When Sb4SSe2Te3 (Cm) is calculated with PBE+D3, the volume is 29.8 A^3/atom. We ran SCAN on CoNiSi2 (Pmm2, orthorhombic) and found that its calculated E_gap is 0.00 eV. When a (100)-oriented FeNiB2 surface (Pmn21, orthorhombic) (d_slab = 9.2 Å) is calculated with WC (remark: doubtful: it includes the strain energy of another functional's geometry), the specific surface energy is 3.29 J/m2. When a (11-20)-oriented ordered Mg0.5Zn0.5O surface (P3m1, trigonal) (d_slab = 6.6 Å) is calculated with HSE06@PBE, the calculated direct band gap is 3.921 eV. Measurements on Mg0.5Zn0.5O (alloy, P63mc) find a band gap of 4.5 eV (film). When cubic cesium lead trichloride (Pm-3m, cubic) is calculated with HSE03, the calculated E_gap is 2.74 eV. When the (100) surface of ZrO2 (P42/nmc) (3.6 Å film) is calculated with GLLB-SC, the calculated direct band gap is 6.589 eV. Measurements on ZrO2 (tetragonal, P42/nmc) find a smallest direct gap of 5.87 eV (film, nanostructure, 5 nm layers in Al2O3 nanolaminate, Al2O3 absorption subtracted, optical transmission and reflection). We ran PBE+D3(BJ) on a sheet of InS (P63/mmc) (2 layers) and found that its CBM depth below vacuum is 4.73 eV. When Ba4HfO6 (R-3c) is calculated with SevenNet-0 (machine-learned potential), the enthalpy of formation is -2.90 eV per atom. When the (100) surface of GaAlS3 (C2/m) (15.1 Å film) is calculated with PBEsol+D3, the calculated E_gap is 0.89 eV. We ran GGA-PBEsol on MgZn3O4 (Cm) (under -2.4% of biaxial strain in the (11-20) plane) and found that its length of lattice vector a is 5.488 Å, its lattice parameter b is 3.338 Å and its lattice constant c is 10.10 Å. When a (001)-oriented columbite-type stannic oxide surface (d_slab = 5.2 Å) is calculated with DFT-LDA, the CBM depth below vacuum is 6.76 eV. In the lab, SnO2 (P42/mnm) shows an electron affinity of 4.8 eV. We ran r2SCAN meta-GGA on the (11-20) surface of delafossite CuInO2 (R-3m) (9.9 Å film) and found that its calculated direct band gap is 0.482 eV.